First-principles data

Pt on the Mg site in magnesium germanium phosphide (I-42d) (substitution level 1/8) was studied in HSE06 hybrid DFT (remark: doubtful), where its calculated largest eigenvalue gap in the neighborhood of the Fermi level equals 0.798 eV. When undoped MgGeP2 (sphalerite, F-43m) is measured, the band gap is 2.0 eV.
A neutral Y-on-Ga antisite (site 2 of 2) in YSc2GaN4 (R3m) (simulation box of 48 atoms) was studied in r2SCAN0, where its calculated largest eigenvalue gap in the neighborhood of the Fermi level equals 2.156 eV and its calculated highest occupied to lowest unoccupied eigenvalue gap equals 2.156 eV.
Ca4Sn3GeN8 (R-3m) was studied in HSE06 hybrid DFT, where its calculated largest eigenvalue gap in the neighborhood of the Fermi level equals 2.551 eV and its calculated highest occupied to lowest unoccupied eigenvalue gap equals 2.551 eV.
A neutral Hg-on-S antisite in CdHgSTe (I212121) (simulation box of 32 atoms) was studied in HSE06 hybrid DFT, where its calculated largest eigenvalue gap in the neighborhood of the Fermi level equals 0.432 eV and its calculated highest occupied to lowest unoccupied eigenvalue gap equals 0.055 eV.
Within HSE06 hybrid DFT, Na2MgAlF7 (Imma) is found to have a calculated largest eigenvalue gap in the neighborhood of the Fermi level of 9.080 eV and a calculated highest occupied to lowest unoccupied eigenvalue gap of 9.080 eV.
N on the O site (site 1 of 4) in HfVO4 (C2/m) (substitution level 1/24) was studied in vdW-DF2, where its calculated largest eigenvalue gap in the neighborhood of the Fermi level equals 1.576 eV and its calculated highest occupied to lowest unoccupied eigenvalue gap equals 0.491 eV.
Br on the Se site (6-fold site) in Bi8Se3 (C2/m) (substitution level 1/9) was studied in HSE06+D3(BJ), where its calculated largest eigenvalue gap in the neighborhood of the Fermi level equals 0.212 eV and its calculated highest occupied to lowest unoccupied eigenvalue gap equals 0.000 eV.
Neutral interstitial Ba in CsBaIrH6 (F-43m) (simulation box of 72 atoms) was studied in HSEsol, where its calculated largest eigenvalue gap in the neighborhood of the Fermi level equals 3.597 eV, its total magnetization of the cell equals 2 μ_B and its maximum local spin moment equals 0.088 μ_B.
Within r2SCAN+D3(BJ), Ir on the Cu site (site 1 of 2) in Cu3Nb2O8 (P-1) (substitution level 1/6) (remark: not the ground state) is found to have a calculated largest eigenvalue gap in the neighborhood of the Fermi level of 0.838 eV and a calculated highest occupied to lowest unoccupied eigenvalue gap of 0.000 eV. Experiment gives Cu3Nb2O8 (P-1) a band gap of 2.5 eV (film, 145 nm, 295 K, UV-vis absorption edge).
TiN3Cl3 (P-1) was studied in r2SCAN+D3(BJ), where its calculated largest eigenvalue gap in the neighborhood of the Fermi level equals 2.581 eV and its calculated highest occupied to lowest unoccupied eigenvalue gap equals 2.581 eV.
Within r2SCAN meta-GGA, Cs on the Ba site in Ba2Sc2O5 (Pbam) (substitution level 1/8) is found to have a calculated largest eigenvalue gap in the neighborhood of the Fermi level of 2.997 eV and a calculated highest occupied to lowest unoccupied eigenvalue gap of 0.000 eV.
P substituting for O in CaSnO3 (R-3) (1 in 24) was studied in GGA-PBEsol (remark: doubtful), where its calculated largest eigenvalue gap in the neighborhood of the Fermi level equals 1.250 eV. In experiments on undoped CaSnO3 (R-3), the band gap is 4.4 eV (powder, optical absorption).
Within vdW-DF3-opt2, MgCu2GeTe4 (I-42m) is found to have a calculated largest eigenvalue gap in the neighborhood of the Fermi level of 0.346 eV and a calculated highest occupied to lowest unoccupied eigenvalue gap of 0.036 eV.
F on the O site (site 2 of 3) in Ca3MgO4 (Pmmm) (substitution level 1/16) was studied in HSE06 hybrid DFT, where its calculated largest eigenvalue gap in the neighborhood of the Fermi level equals 5.514 eV and its calculated highest occupied to lowest unoccupied eigenvalue gap equals 0.000 eV.
Within r2SCAN meta-GGA, Te on the As site in B4PAsSb2 (R3m) (substitution level 1/4) is found to have a calculated largest eigenvalue gap in the neighborhood of the Fermi level of 0.674 eV and a calculated highest occupied to lowest unoccupied eigenvalue gap of 0.000 eV.
Ca on the K site in KAuH3 (I4/mmm) (substitution level 1/8) was studied in r2SCAN meta-GGA, where its calculated largest eigenvalue gap in the neighborhood of the Fermi level equals 1.280 eV and its calculated highest occupied to lowest unoccupied eigenvalue gap equals 0.000 eV.